Computed values

Q: What does DFT (r2SCAN) give for RbCsH$_{2}$ in P4/mmm?
A: The hole effective mass (harmonic mean over directions) is 0.782 m0 and the mixing energy relative to CsH and RbH in the Fm-3m structure is 12.98 meV/atom.

Task: estimate the DFT-PBEsol result for epsilon-HfH$_{2}$ in I4/mmm.
Answer: intrinsic resistivity at 300 K 11.8 μΩ-cm

Task: estimate the PET-OMAD-S (machine-learned potential) result for Hf$_{2}$N$_{2}$S in P-3m1 (at 3 GPa).
Answer: mean phonon thermal conductivity κ$_{ph}$ at a temperature of 300 K 17.23 W m⁻¹ K⁻¹, κ$_{lat}$ ⊥ c at 300 K 21.48 W m⁻¹ K⁻¹, κ$_{ph}$ ∥ c at 300 K 8.736 W m⁻¹ K⁻¹ and average lattice thermal conductivity of the isotopically pure crystal at 300 K 17.54 W m⁻¹ K⁻¹

Task: estimate the DFT-PBEsol result for Hf3ZrN4 in P-6m2.
Answer: intrinsic resistivity at 300 K 14.2 μΩ-cm

Q: What does PBE0 give for VLuS$_{4}$ in I4$_{1}$/amd?
A: The theoretical bandgap energy is 2.12 eV.

Q: What does DFT (LDA) give for ZnMgSe$_{2}$ in P3m1?
A: The elastic tensor component C$_{13}$ is 40.16 GPa, the elastic tensor component C$_{33}$ is 105.4 GPa, the elastic tensor component C$_{44}$ is 16.13 GPa, the Voigt-Reuss-Hill Poisson ratio ν$_{VRH}$ is 0.347, the aggregate compressional wave velocity V$_{P}$ is 4.448 km s⁻¹ and the aggregate shear-wave velocity V$_{S}$ is 2.155 km s⁻¹.

Q: What does DFT-PBEsol give for CsCl-type CuSc?
A: The intrinsic resistivity at 300 K is 21.6 μΩ-cm.

Q: What does DFT-PBEsol give for TaW2CN2 in P-6m2 (on the lattice of TaNb2CN2)?
A: The D(E) averaged from about 0.2 eV below to about 0.2 eV above E$_{F}$ is 0.322 states/eV per atom, the directionally averaged bare plasma frequency is 4.452 eV, the Drude plasma frequency for light polarized in the basal plane is 4.516 eV, the orientationally averaged ρλ figure of merit is 12.83 10⁻¹⁶ Ω m² and the product of resistivity and electron mean free path in the ab plane is 12.55 10⁻¹⁶ Ω m².

Task: estimate the DFT (LDA) result for RbLuS2 in R-3m.
Answer: cell volume per atom 24.3 A^3/atom
In the lab, it shows a volume of 26.25 Å³/atom (293 K, diffraction).

Task: estimate the DFT-PBEsol result for Al$_{2}$CuPt in P-6m2.
Answer: D(E) averaged from about 0.2 eV below to about 0.2 eV above E$_{F}$ 0.341 states/eV per atom, modulus of rigidity (Hill average) 51.82 GPa, Hill Young's modulus E$_{H}$ 139.2 GPa, elastic tensor component C$_{11}$ 189.6 GPa, elastic tensor component C$_{12}$ 113.6 GPa and elastic tensor component C$_{13}$ 115.1 GPa

Q: What does DFT-PBEsol give for chalcopyrite GaAgSe$_{2}$?
A: The formation energy is -0.41 eV/atom.
When it is measured, the formation enthalpy is -0.6203 eV/atom (298 K, EMF).

Task: estimate the PET-OMAD-S (machine-learned potential) result for HgZnSe2 in P3m1.
Answer: incompressibility 55 GPa

Task: estimate the PET-MAD-S 1.6 (machine-learned potential) result for IrCu$_{3}$ in Pm-3m.
Answer: cell volume per atom 12.2 A^3/atom

Task: estimate the DFT-PBEsol result for SiGe in P-6m2 (+1.2% biaxial strain in the (0001) plane).
Answer: modulus of rigidity (Hill average) 54.86 GPa, Hill Young's modulus E$_{H}$ 132.1 GPa, elastic tensor component C$_{11}$ 155.5 GPa, elastic tensor component C$_{12}$ 37.86 GPa and elastic tensor component C$_{13}$ 25.16 GPa

Q: What does DFT-PBEsol give for ZnHgSeTe in R3m?
A: The incompressibility is 48 GPa.

Q: What does DFT-PBEsol give for rock-salt LaTe in Fm-3m (at 3 GPa)?
A: The lattice parameter along the a axis is 6.298 angstrom, the density ρ is 7.086 g/cm^3, the average nearest-neighbor distance ⟨d$_{NN}$⟩ is 3.149 angstrom, the shortest center-to-vertex distance in the Te coordination polyhedron is 3.149 angstrom, the longest Te bond length in the first coordination shell is 3.149 angstrom and the volumetric change is -4.295 %.
Experimentally, LaTe (NaCl type, Fm-3m) at ambient pressure has a = 6.429 Å. Experimentally, LaTe (cubic, Fm-3m) at ambient pressure has a density of 6.68 g/cm³ (theoretical density).